Computed values

HSE06 predicts that Zr4N (Cmmm) (remark: without LO-TO splitting) has a highest zone-center phonon frequency of 528 cm⁻¹.

PBEsol predicts that W₂Ru₃Al₃ (Amm2) (remark: without LO-TO splitting) has a highest zone-center phonon frequency of 402 cm⁻¹.

BEEF-vdW gives ZrMoSe₄ (P6̄m2) (remark: without LO-TO splitting) a highest zone-center phonon frequency of 309 cm⁻¹.

r2SCAN+D4 predicts that CaZnSSe (P4̄m2) (remark: without LO-TO splitting) has a highest zone-center phonon frequency of 339 cm⁻¹.

PBEsol predicts that ScCuRhSi2 (I-4m2) (remark: without LO-TO splitting) has a highest zone-center phonon frequency of 499 cm⁻¹.

rVV10 predicts that CuAu-type CuGaSe₂ (remark: without LO-TO splitting) has a highest zone-center phonon frequency of 240 cm⁻¹. In experiments on CuGaSe2 (chalcopyrite, I-42d), the highest zone-centre phonon is 273 cm⁻¹ (single crystal, E mode, Raman).

WC predicts that LiK₂BiF₆ (R3̄) (remark: without LO-TO splitting) has a highest zone-center phonon frequency of 455 cm⁻¹.

PBEsol predicts that Ag₂CdGeSe₃Te (Cm) (remark: without LO-TO splitting) has a highest zone-center phonon frequency of 254 cm⁻¹.

PBEsol predicts that PdLiIn₂ (Fm3̄m) (remark: without LO-TO splitting) has a highest zone-center phonon frequency of 313 cm⁻¹.

r2SCAN gives NiB (Cmcm) (-3% uniaxial strain along [010]) (remark: without LO-TO splitting) a highest zone-center phonon frequency of 808 cm⁻¹.

HSE06 predicts that MgCd₃Te₄ (P3m1) (+1% [11̄00] uniaxial strain) (remark: without LO-TO splitting) has a highest zone-center phonon frequency of 257 cm⁻¹.

PET-OMat-S+D3(BJ) (machine-learned potential) gives tetradymite-type Bi₂Te₂Se (+3% [11̄00] uniaxial strain) (remark: without LO-TO splitting) a highest zone-center phonon frequency of 149 cm⁻¹. Experiment gives unstrained Bi2Te2Se (R-3m) a highest zone-centre phonon of 154.7 cm⁻¹ (4 K, Raman scattering).

PET-OMat-S (machine-learned potential) gives Ca2Sb2O7 (C2/m) (remark: without LO-TO splitting) a highest zone-center phonon frequency of 808 cm⁻¹.

rVV10 predicts that Ga₂SnSiSe₂ (R3m) (remark: without LO-TO splitting) has a highest zone-center phonon frequency of 367 cm⁻¹.

vdW-DF3-opt1 gives InGa3Te2S2 (P3m1) (remark: without LO-TO splitting) a highest zone-center phonon frequency of 292 cm⁻¹.

HSE06 gives In7Sn2 (P-31m) (+1.6% biaxial strain in the (11-20) plane, other dimensions held) (remark: without LO-TO splitting) a highest zone-center phonon frequency of 93 cm⁻¹.

PBEsol predicts that CdZn₃Se₄ (P4̄m2) (+1.5% biaxial strain parallel to (110)) (remark: without LO-TO splitting) has a highest zone-center phonon frequency of 228 cm⁻¹.

LDA predicts that SiN2 (Pa-3) (remark: without LO-TO splitting) has a highest zone-center phonon frequency of 1045 cm⁻¹.

MACE-MPA-0 (machine-learned potential) gives Ti₆Al₂O (P3̄m1) (remark: without LO-TO splitting) a highest zone-center phonon frequency of 490 cm⁻¹.

r2SCAN+D3(BJ) gives tetradymite-type Sb₂SeTe₂ (R3̄m) (at 4 gigapascals) (remark: without LO-TO splitting) a highest zone-center phonon frequency of 193 cm⁻¹. In the lab, Sb2SeTe2 (rhombohedral tetradymite-type, R-3m) at ambient pressure shows a highest zone-centre phonon of 168 cm⁻¹ (300 K, polarised micro-Raman).

PET-OMat-S (machine-learned potential) predicts that Ba₂AgAuAs₂ (P6̄m2) (remark: without LO-TO splitting) has a highest zone-center phonon frequency of 149 cm⁻¹.

rVV10 gives BaSrGe₄P₄ (P2/m) (remark: without LO-TO splitting) a highest zone-center phonon frequency of 293 cm⁻¹.

PBEsol gives SnHg₂TeSSe (P2₁) (remark: without LO-TO splitting) a highest zone-center phonon frequency of 285 cm⁻¹.

Stillinger-Weber (force field) gives CdZn₂STe₂ (I4̄m2) (+3% [001] uniaxial strain) (remark: without LO-TO splitting) a highest zone-center phonon frequency of 407 cm⁻¹.

vdW-DF2 predicts that PbNb2O6 (C2/m) (remark: without LO-TO splitting) has a highest zone-center phonon frequency of 781 cm⁻¹.

HSE06 gives RuSn₂ (I4/mcm) (-1% biaxial strain parallel to (110)) (remark: without LO-TO splitting) a highest zone-center phonon frequency of 248 cm⁻¹.

r2SCAN gives TeSe₃O₁₂ (P2) (sheared by +1.5% between the [001] and [010] axes) (remark: without LO-TO splitting) a highest zone-center phonon frequency of 780 cm⁻¹.

PET-OMat-S (machine-learned potential) gives Pb₂SeTe (P4/nmm) (+0.8% biaxial strain parallel to (001)) (remark: without LO-TO splitting) a highest zone-center phonon frequency of 122 cm⁻¹.

r2SCAN gives hexagonal WSi₂ (P6₂22) (+1% axial strain along [11̄00] at fixed cross-section) (remark: without LO-TO splitting) a highest zone-center phonon frequency of 419 cm⁻¹. Measurements on WSi2 (I4/mmm) find a highest zone-centre phonon of 450 cm⁻¹ (film, Raman scattering).

MACE-MPA-0 (machine-learned potential) gives SrH₂CdO₂Cl₂ (P3m1) (remark: without LO-TO splitting) a highest zone-center phonon frequency of 3645 cm⁻¹.

HSE06 gives ZrNi5 (Cmmm) (+1.6% uniaxial strain along [010]) (remark: without LO-TO splitting) a highest zone-center phonon frequency of 252 cm⁻¹.

r2SCAN+D3(BJ)-ATM predicts that Zn₂SiO₄ phase II (at 6 gigapascals) (remark: without LO-TO splitting) has a highest zone-center phonon frequency of 965 cm⁻¹.